Computed values

We ran HSE06 on PrScSb (I4/mmm) and found that its density of states within about 0.2 eV of the Fermi level is 0.437 states/eV per atom, its spin polarisation near the Fermi level is 55.09 % and its largest spin moment on one atom is 2.363 μB.

When Y<sub>4</sub>Sb<sub>3</sub>S (Pmm2) ((100)-plane biaxial strain: +1.5%) is calculated with HSE06, the density of states within about 0.2 eV of the Fermi level is 0.261 states/eV per atom.

We ran r2SCAN on RhAl<sub>3</sub> (P6<sub>3</sub>/mmc) and found that its density of states within about 0.2 eV of the Fermi level is 0.171 states/eV per atom, its shear modulus (Hill average) is 68.64 GPa, its Young's modulus (Hill average) is 178.5 GPa, its elastic constant C11 is 260.9 GPa, its elastic constant C12 is 154.4 GPa and its elastic constant C13 is 47.02 GPa.

When BiTe (Fm-3m) is calculated with HSE06 (remark: doubtful), the density of states within about 0.2 eV of the Fermi level is 0.796 states/eV per atom.

When CoZrF<sub>6</sub> (I4/m) is calculated with PBEsol, the density of states within about 0.2 eV of the Fermi level is 0.933 states/eV per atom, the spin polarisation near the Fermi level is -100 % and the largest spin moment on one atom is 2.698 μB.

We ran LDA on RhCoZnAl (F-43m) and found that its density of states within about 0.2 eV of the Fermi level is 0.441 states/eV per atom and its mean Fermi velocity is 4.913 10⁵ m/s.

When InAl4N2As3 (R3m) is calculated with HSE06, the density of states within about 0.2 eV of the Fermi level is 0.059 states/eV per atom.

When Ta<sub>3</sub>NbRu<sub>3</sub>Co (Amm2) is calculated with BEEF-vdW, the density of states within about 0.2 eV of the Fermi level is 0.893 states/eV per atom.

When CaLa<sub>3</sub>Te<sub>4</sub> (Cmmm) is calculated with AM05, the density of states within about 0.2 eV of the Fermi level is 0.577 states/eV per atom.

When CaAg<sub>6</sub>Si<sub>2</sub> (P4/mmm) is calculated with SCAN+rVV10, the density of states within about 0.2 eV of the Fermi level is 0.268 states/eV per atom.

When NbRuFeIn (F-43m) (+3% biaxial strain parallel to (001), zero out-of-plane strain) is calculated with PBEsol, the density of states within about 0.2 eV of the Fermi level is 0.298 states/eV per atom, the mean Fermi velocity is 1.901 10⁵ m/s, the energy relative to the unstrained cell is 38.78 meV/atom and the mean in-plane stress, positive in tension is 12.97 GPa.

We ran LDA on Re2S5SnTe (P3m1, No. 156) and found that its density of states within about 0.2 eV of the Fermi level is 0.629 states/eV per atom.

When δ-NbNi<sub>3</sub> (sheared by +1.5% between the [010] and [100] axes) is calculated with HSE06, the density of states within about 0.2 eV of the Fermi level is 0.401 states/eV per atom, the energy relative to the unstrained cell is 0.316 meV/atom and the shear stress is 0.585 GPa.

When In<sub>2</sub>AgAu<sub>3</sub>Sn<sub>3</sub> (P3m1) (fixed In<sub>2</sub>CuAu<sub>3</sub>Sn<sub>3</sub> cell) is calculated with PBEsol (remark: doubtful), the density of states within about 0.2 eV of the Fermi level is 0.285 states/eV per atom.

When B2 TiAu (at a pressure of 5 GPa) is calculated with r2SCAN+SOC, the density of states within about 0.2 eV of the Fermi level is 0.787 states/eV per atom, the largest spin moment on one atom is 0.799 μB and the largest orbital moment on one atom, in size is 0.028 μB. As measured, TiAu (Pmma) has an ordered moment of 0.15 μB (for Ti, at 2 K, by neutron diffraction, on a polycrystal).

We ran LDA on Ge<sub>2</sub>SnC<sub>2</sub> (Imm2) and found that its density of states within about 0.2 eV of the Fermi level is 0.198 states/eV per atom.

When YGaPbSi (P4/mmm) is calculated with r2SCAN, the density of states within about 0.2 eV of the Fermi level is 0.435 states/eV per atom.

We ran r2SCAN+D3(BJ)-ATM on NbWPtCu (Pmm2) (at a pressure of 16 GPa) and found that its density of states within about 0.2 eV of the Fermi level is 0.609 states/eV per atom and its mean Fermi velocity is 4.316 10⁵ m/s.

We ran rev-vdW-DF2 on Sn<sub>2</sub>MoSe<sub>2</sub>Te<sub>4</sub> (P3m1) and found that its density of states within about 0.2 eV of the Fermi level is 0.496 states/eV per atom.

When SiGe (I-4m2) is calculated with SCAN, the density of states within about 0.2 eV of the Fermi level is 0.336 states/eV per atom and the mean Fermi velocity is 13.73 10⁵ m/s.

When LaGa2 (P6/mmm) (-1% uniaxial strain along [1-100]) is calculated with PBEsol, the density of states within about 0.2 eV of the Fermi level is 0.583 states/eV per atom, the mean Fermi velocity is 4.402 10⁵ m/s, the energy relative to the unstrained cell is 1.095 meV/atom and the uniaxial stress, positive in tension is -1.532 GPa.

When FeIr<sub>6</sub>Cu (P4/mmm) (ε_[110] = -3.6%, uniaxial) is calculated with PBEsol, the density of states within about 0.2 eV of the Fermi level is 1.311 states/eV per atom, the spin polarisation near the Fermi level is 17.88 %, the largest spin moment on one atom is 2.247 μB, the energy relative to the unstrained cell is 26.23 meV/atom and the uniaxial stress, positive in tension is -18.00 GPa.

We ran r2SCAN on Pd2Sn3 (P-3m1) (on the lattice of Pd2In3) and found that its density of states within about 0.2 eV of the Fermi level is 0.438 states/eV per atom.

We ran HSE06 on D0a NbPt<sub>3</sub> ((100)-plane biaxial strain: +1%) and found that its density of states within about 0.2 eV of the Fermi level is 0.391 states/eV per atom.